First-principles data

Calculations on the (101) surface of MgSc3Fe2 in P4/mmm (11.9 Å film) with DFT-PBEsol yield a work function of 3.47 eV. With hybrid DFT (HSE06), we obtain for a (1 0 0) slab of GaAgMg₂S₄ in I4̄2m (d_slab = 11.4 Å) a theoretical band gap of 2.53 eV. Calculations on a (1 1 0) slab of In₂Sc₂YN₅ in I4/mmm (d_slab = 7.0 Å) with hybrid DFT (HSE06) yield an ionization potential of 4.27 eV. Calculations on a V_Ga× center in AlGa₂YN₄ in Pmm2 (relative to the pure elements, supercell of 32 atoms) with MACE-MPA-0 (machine-learned potential) yield a formation energy of 5.45 eV. Calculations on a Ni_Au center in InAuPtY in F4̄3m (1/8 substitution) with DFT (r2SCAN) yield a substitution energy of 0.78 eV. With HSE12, we obtain for a free-standing 2D crystal of LaOAt a theoretical widest gap near the Fermi level of 4.758 eV and a theoretical gap between filled and empty levels of 4.758 eV. Calculations on sodium nickel oxide (NaNiO₂) in P2₁/c with DFT (LDA) yield a density of states within about 0.2 eV of the Fermi level of 0.237 states/eV per atom, a spin polarisation near the Fermi level of 92.86 % and a largest spin moment on one atom of 0.690 μB. As measured, NaNiO2 (monoclinic Jahn-Teller distorted layered structure, C2/m) has an ordered moment of 1 μB (powder, for Ni, neutron diffraction). With BEEF-vdW, we obtain for a (010) thin film of ordered InP₀.₄Sb₀.₆ (approximately 9 Å thick, indexed in the ordered unit cell, with Al on the outermost In sites) a density of states within about 0.2 eV of the Fermi level of 0.474 states/eV per atom. Calculations on Y₂SiMoO₈ in C2 with TASK yield a theoretical widest gap near the Fermi level of 2.814 eV and a theoretical gap between filled and empty levels of 2.814 eV. Calculations on Ti4PdPt3 in Fmm2 with DFT (r2SCAN) yield a volume of 15.5 Å³/atom. With HSE12, we obtain for a (10-10) film of BaRh2In (about 12 Å thick (on the ordered crystal's own axes), with Co for the outermost Rh) a magnetic moment of 0.46 μB/atom. Calculations on ZnAgPt₂Sc₄ in R3̄m with hybrid DFT (HSE06) yield a theoretical band gap of 0.00 eV. With DFT (r2SCAN), we obtain for a (0 1 0) slab of Pd₂YbSi in Pnma (d_slab = 10.3 Å) (remark: doubtful) a density of states within about 0.2 eV of the Fermi level of 2.628 states/eV per atom. Calculations on an In_Mg center (site 2 of 4) in Ag₄Mg₇Ca₃ in C2/m (1/21 substitution) with SevenNet-l3i5 (machine-learned potential) yield a substitution energy of -0.32 eV. Calculations on a Nᵢ× center in Cu₄Ca₃ in R3̄ (28-atom cell, Cu-rich growth conditions) with hybrid DFT (HSE06) (remark: doubtful: it includes the strain energy of another functional's geometry) yield a formation energy of -0.13 eV. With WC, we obtain for Ag₄SbAs₃Se₄ in Pm (remark: doubtful: it includes the strain energy of another functional's geometry) an energy of mixing from AgSbSe and AgAsSe in the Pnma structure of -1.174 meV/atom.